{"compound": "La(CN2)Cl", "space_group": "P21/m, monoclinic", "method": "r2SCAN+rVV10", "formation enthalpy [eV/atom]": -1.5}
{"compound": "Sr2Mn3P2S2", "space_group": "P4/nmm, tetragonal", "method": "r2SCAN+rVV10", "mean atomic volume [Å³/atom]": 22}
{"compound": "TlAuSe2", "space_group": "P4/mbm, tetragonal", "method": "r2SCAN+rVV10", "calculated density [g cm⁻³]": 8.72, "cohesion energy [eV/atom]": 3.14, "electronic density of states at the Fermi level N(E_F) [per eV per atom]": 0.065}
{"compound": "RbV2O4", "space_group": "C2/m, monoclinic", "method": "PBE", "calculated density [g cm⁻³]": 4.17, "E_compound − E_competing phases [meV/atom]": 91, "cohesion energy [eV/atom]": 5.62, "electronic density of states at the Fermi level N(E_F) [per eV per atom]": 0.60}
{"compound": "Mn2Ir", "space_group": "I41/amd, tetragonal", "method": "r²SCAN", "net magnetization [μB per atom]": 0.0}
{"compound": "Y3Mg2N4Cl", "space_group": "R-3m", "method": "r²SCAN", "formation enthalpy [eV/atom]": -1.7}
{"compound": "NaVO(PO4)", "space_group": "Cmme, orthorhombic", "method": "r²SCAN", "mean atomic volume [Å³/atom]": 13, "measured": "NaVO(PO4) (P21/c): volume = 11.10 Å³/atom (293 K, diffraction)"}
{"compound": "LaFeNi4", "space_group": "P6222", "method": "r²SCAN", "formation enthalpy [eV/atom]": -0.2, "measured": "LaFeNi4 (CaCu5 type, P6/mmm): formation enthalpy = -129.7 kJ/mol (298 K, calorimetry)"}
{"compound": "La2Th3P5", "space_group": "I4/mmm", "method": "r²SCAN", "formation enthalpy [eV/atom]": -1.8}
{"compound": "Rb2CoI4", "space_group": "P21/m", "method": "r2SCAN+rVV10", "formation enthalpy [eV/atom]": -1.1}
{"compound": "Li5Fe3O8", "space_group": "R-3m, rhombohedral", "method": "r2SCAN+U", "formation enthalpy [eV/atom]": -1.9}
{"compound": "Ba3La2As4", "space_group": "P63/mcm, hexagonal", "method": "r²SCAN", "formation enthalpy [eV/atom]": -1.2}
{"compound": "Y2C3", "space_group": "I-43d, cubic", "method": "r²SCAN", "net magnetization [μB per atom]": 0.0}
{"compound": "CoRu2Be3", "space_group": "P63/mmc, hexagonal", "method": "r²SCAN", "shear modulus [GPa]": 139, "Young's modulus (Y) [GPa]": 348}
{"compound": "rock-salt SrSe", "space_group": "Fm-3m", "method": "HSE06", "calculated minimum direct band gap [eV]": 3.70, "measured": "smallest direct gap = 4.47 eV (NaCl type, single crystal, 2 K, direct gap at X point)"}
{"compound": "GdZnSi", "space_group": "P-6m2, hexagonal", "method": "r²SCAN", "mean atomic volume [Å³/atom]": 20}
{"compound": "TiNb2Ni4Pt3", "space_group": "Cm, monoclinic", "method": "r²SCAN", "formation enthalpy [eV/atom]": -0.6}
{"compound": "SrBe2N2", "space_group": "I4/mcm, tetragonal", "method": "r²SCAN", "net magnetization [μB per atom]": 0.0}
{"compound": "V3MoIr2B4", "space_group": "Pmm2, orthorhombic", "method": "r²SCAN", "formation enthalpy [eV/atom]": -0.7}
{"compound": "MnPO4", "space_group": "C2/c, monoclinic", "method": "r2SCAN+rVV10", "calculated minimum direct band gap [eV]": 1.05}
{"compound": "Na3LaSb2", "space_group": "Pmn21, orthorhombic", "method": "HSE06", "calculated electronic band gap [eV]": 1.3}
{"compound": "PBr2Cl11", "space_group": "C2, monoclinic", "method": "r2SCAN+D4", "calculated density [g cm⁻³]": 2.20, "E_compound − E_competing phases [meV/atom]": 5}
{"compound": "Cu2CdSiSe4", "space_group": "Pmn21", "method": "r2SCAN+rVV10", "calculated minimum direct band gap [eV]": 0.82}
{"compound": "CuCo3Se4", "space_group": "I-42m", "method": "r²SCAN", "remark": "the magnetic order is undecided", "largest atom-resolved magnetic moment [μ_B]": 2.22, "magnetisation μ_0M [T]": 0.14, "abs(P(E_F)) [%]": 88, "E(lowest non-FM order) − E(FM) [meV per magnetic atom]": -75}